Computed values

| formula | symmetry | case | functional | remark | result | lab value |
|---|---|---|---|---|---|---|
| palladium silicide (Pd$_{2}$Si) | I4/mmm | - | vdW-DF2 | - | lowest ω$_{opt}$(Γ) (< 0 if imaginary) 58.56 1/cm | - |
| AlAs$_{3}$Ga$_{3}$N | Pm | - | DFT-PBEsol | - | lowest ω$_{opt}$(Γ) (< 0 if imaginary) 66.44 1/cm | - |
| CsKLi$_{2}$Se$_{2}$ | P4mm | - | DFT-PBEsol | - | lowest ω$_{opt}$(Γ) (< 0 if imaginary) 66.38 1/cm; mean high-frequency relative permittivity 4.314; n$_{avg}$ (long-wavelength limit, mean over directions) 2.077; extraordinary minus ordinary refractive index -0.052 | - |
| CSi$_{5}$ | P3m1 | under 6 GPa pressure | HSEsol | - | lowest ω$_{opt}$(Γ) (< 0 if imaginary) 95.16 1/cm | - |
| AlAuSc$_{2}$ | P4/mmm | - | vdW-DF2 | - | lowest ω$_{opt}$(Γ) (< 0 if imaginary) 83.40 1/cm | - |
| AgCd$_{2}$Nb | P4/mmm | - | DFT-PBEsol | - | lowest ω$_{opt}$(Γ) (< 0 if imaginary) 79.03 1/cm; phonon-limited basal-plane resistivity at room temperature 12.48 μΩ-cm; phonon resistivity ρ$_{ph}$ parallel to c at room temperature 29.78 μΩ-cm; λ 0.415; electron mean free path λ (300 K) 8.134 nm | - |
| IrNb$_{3}$ | Pm-3n | - | DFT-PBEsol | - | lowest ω$_{opt}$(Γ) (< 0 if imaginary) 109.3 1/cm | - |
| ordered Hf$_{0.5}$Ti$_{0.5}$Se$_{2}$ | P2/m | under 1 GPa pressure | rVV10 | - | lowest ω$_{opt}$(Γ) (< 0 if imaginary) -66.50 1/cm | - |
| Co2TaSi2 | I4/mmm | - | PET-OMat-S (machine-learned potential) | - | lowest ω$_{opt}$(Γ) (< 0 if imaginary) 117.5 1/cm | - |
| HfO2 | P42/nmc | +1.2% biaxial strain in the (100) plane | DFT-PBEsol | doubtful: two programs disagree under PBEsol | lowest ω$_{opt}$(Γ) (< 0 if imaginary) -48.92 1/cm | - |
| Hf2ZnN | R-3m | +2.4% biaxial strain in the (0001) plane, other dimensions held | DFT-r2SCAN | - | lowest ω$_{opt}$(Γ) (< 0 if imaginary) 108.6 1/cm | - |
| As$_{3}$B$_{4}$Ga$_{2}$Sb$_{3}$ | P3m1 | - | DFT-PBEsol | - | lowest ω$_{opt}$(Γ) (< 0 if imaginary) 46.63 1/cm | - |
| AsLiO$_{4}$Zn | I-4 | constrained to the LiZnPO$_{4}$ lattice | DFT-HSE06 | - | lowest ω$_{opt}$(Γ) (< 0 if imaginary) 173.0 1/cm | - |
| Hg₃SSeTe | Imm2, #44 | - | DFT-r2SCAN | - | lowest ω$_{opt}$(Γ) (< 0 if imaginary) 11.85 1/cm | - |
| Nd2Ni2GeSi | P-6m2 | - | PET-OMat-S (machine-learned potential) | - | lowest ω$_{opt}$(Γ) (< 0 if imaginary) 79.56 1/cm | - |
| L12 Au$_{3}$Cu | - | shear strain of +3.6% between the [110] and [001] directions | DFT-HSE06 | - | lowest ω$_{opt}$(Γ) (< 0 if imaginary) 79.87 1/cm | - |
| ordered Ge$_{0.25}$Si$_{0.75}$C | P-4m2 | uniaxial strain ε = -3% along [001] | DFT-PBEsol | - | lowest ω$_{opt}$(Γ) (< 0 if imaginary) 209.9 1/cm | - |
| HgMg$_{2}$O$_{3}$ | R-3m | - | DFT-r2SCAN | - | lowest ω$_{opt}$(Γ) (< 0 if imaginary) 108.8 1/cm | - |
| litharge (lead(II) oxide) | - | uniaxial strain ε = +1.6% along [100] | r²SCAN+rVV10 | - | lowest ω$_{opt}$(Γ) (< 0 if imaginary) 85.89 1/cm | - |
| n = 2 Ruddlesden–Popper O$_{7}$Sr$_{3}$Ti$_{2}$ | - | shear strain of +1.5% between the [100] and [001] directions | DFT-r2SCAN | - | lowest ω$_{opt}$(Γ) (< 0 if imaginary) 85.75 1/cm; mean high-frequency relative permittivity 4.904; n$_{avg}$ (long-wavelength limit, mean over directions) 2.214 | unstrained O7Sr3Ti2 (I4/mmm): electronic permittivity 4.7 (powder, infrared reflectivity fit) |
| KAuICl | R3m | - | optPBE-vdW | doubtful: it relaxed to a cell whose proportions differ from the given one's by over 8% | lowest ω$_{opt}$(Γ) (< 0 if imaginary) 48.05 1/cm | - |
| CoSi$_{2}$Zr$_{2}$ | Immm | - | DFT-PBEsol | - | lowest ω$_{opt}$(Γ) (< 0 if imaginary) 156.2 1/cm | - |
| Ga$_{6}$SSe$_{5}$ | P3m1 | [1-100] axis strained by +2.4%, remaining dimensions unchanged | r²SCAN+D3(BJ) | - | lowest ω$_{opt}$(Γ) (< 0 if imaginary) 14.87 1/cm | - |
| bismuth oxyselenide (Bi$_{2}$O$_{2}$Se) | I4/mmm | shear strain of +3% between the [001] and [110] directions | PBE0 | - | lowest ω$_{opt}$(Γ) (< 0 if imaginary) 25.46 1/cm | - |
| Cr3Si-type PtV$_{3}$ | - | uniaxial strain ε = +1.5% along [110] | DFT-HSE06 | - | lowest ω$_{opt}$(Γ) (< 0 if imaginary) 115.0 1/cm | - |
| R-niobium pentoxide | C2/m | shear strain of +5.4% between the [010] and [001] directions | DFT-r2SCAN | - | lowest ω$_{opt}$(Γ) (< 0 if imaginary) 124.9 1/cm; mean high-frequency relative permittivity 4.717; n$_{avg}$ (long-wavelength limit, mean over directions) 2.172 | unstrained Nb2O5 (B, C2/c): refractive index 2.64 (at 632.8 nm) |
| Br$_{2}$ClY | C2/m | - | rVV10 | - | lowest ω$_{opt}$(Γ) (< 0 if imaginary) 40.58 1/cm | - |
| Cu$_{3}$S$_{3}$TeV | R3m | - | DFT-HSE06 | - | lowest ω$_{opt}$(Γ) (< 0 if imaginary) 76.92 1/cm | - |
| Pd$_{2}$Ti | I4/mmm | - | MACE-MPA-0 (machine-learned potential) | - | lowest ω$_{opt}$(Γ) (< 0 if imaginary) 116.6 1/cm | - |
| AuPdRhZr | Pmmm | uniaxial strain ε = -0.8% along [010] | DFT-r2SCAN | - | lowest ω$_{opt}$(Γ) (< 0 if imaginary) 112.7 1/cm | - |
| strontium metatantalate (SrTa$_{2}$O$_{6}$) | C2/m | - | DFT-PBEsol | - | lowest ω$_{opt}$(Γ) (< 0 if imaginary) 102.6 1/cm; orientation-averaged phonon thermal conductivity at room temperature 6.648 W/mK; lattice thermal conductivity (κ$_{xx}$ + κ$_{yy}$ + κ$_{zz}$)/3 at room temperature with one isotope per element 6.657 W/mK | - |
| As$_{2}$Ge$_{2}$Te$_{5}$ | P-3m1 | - | DFT (LDA) | - | lowest ω$_{opt}$(Γ) (< 0 if imaginary) -49.75 1/cm | - |